formula	symmetry	case	method	remark	result	experiment
rock-salt magnesium sulphide	Fm3̄m, no. 225	-	PBEsol	-	Poisson's ratio (Voigt–Reuss–Hill average) 0.215; longitudinal wave velocity of the polycrystalline aggregate 7.498 km/s; polycrystalline transverse sound velocity 4.519 km/s; Debye temperature from elastic wave velocities 574.3 K	-
BaB2H2	P-3m1	-	PBEsol	doubtful: the cell is unstable against strain in DFT	elastic stiffness constant C11 1.52 GPa; elastic stiffness constant C12 171.0 GPa; elastic stiffness constant C13 70.84 GPa; elastic stiffness constant C33 167.5 GPa; elastic stiffness constant C44 91.29 GPa	-
rock-salt titanium monocarbide	-	-	r²SCAN	-	atomic volume 10.1 Å^3/atom	volume = 10.13 Å³/atom (diffraction)
tetragonal lanthanum oxychloride (LaOCl)	P4/nmm, no. 129	at 3 GPa	PBEsol	-	lowest q = 0 optical phonon frequency ν_opt (minus sign if imaginary) 124.0 cm⁻¹; mean phonon thermal conductivity κph at a temperature of 300 K 7.440 W/(m K); lattice thermal conductivity perpendicular to the c axis at 300 K 9.393 W/(m K); lattice thermal conductivity κL along c at 300 K 3.536 W/(m K); directionally averaged lattice thermal conductivity at 300 K without isotope scattering 7.539 W/(m K)	-
C49 hafnium disilicide	-	-	r²SCAN	-	density of states N(E) averaged over approximately EF ± 0.2 eV 0.212 states/eV per atom	-
trigonal HfZr₂CN₂	P3̄m1, no. 164	-	PBEsol	without LO-TO splitting	highest-frequency Γ mode without LO–TO splitting 596 cm⁻¹	-
trigonal HfTiCN	P3m1, no. 156	-	PBEsol	-	resistivity ρ at 300 K 33.2 uOhm cm	-
γ-cuprous iodide	-	-	PBEsol	-	B0 51 GPa	bulk modulus = 35.5 GPa
ScAu2In	Fm-3m	-	MS2	doubtful: it includes the strain energy of another functional's geometry	formation energy per atom -0.71 eV/atom	-
2H-zinc(II) sulfide	-	started as wurtzite	PBE	-	theoretical lowest direct bandgap 2.072 eV	band gap = 3.91 eV (2H, 2 K, gap at Gamma)
LaAlGe	I41md	-	PBEsol	-	atomic volume 22.8 Å^3/atom	volume = 23.23 Å³/atom (diffraction)
γ-CuTi-type ZrAg	-	at 12 GPa	RPBE	-	atomic volume 18.9 Å^3/atom	ZrAg (P4/nmm) at ambient pressure: volume = 19.85 Å³/atom (diffraction)
ilmenite cadmium metastannate	R3̄, no. 148	-	PBE	-	atomic volume 13.5 Å^3/atom	-
orthorhombic CuAl₃	Cmmm, no. 65	-	r²SCAN	-	density of states N(E) averaged over approximately EF ± 0.2 eV 0.336 states/eV per atom; mean Fermi velocity ⟨vF⟩ 10.55 10⁵ m/s; polarization-averaged intraband plasma energy 9.693 eV; bulk resistivity × MFP, directional mean 6.904 10⁻¹⁶ Ω m²	-
AlGa3P4	P-43m	-	PBEsol	-	B0 85 GPa	-
rock-salt scandium mononitride	-	-	PBE	-	density of states N(E) averaged over approximately EF ± 0.2 eV 0.021 states/eV per atom	-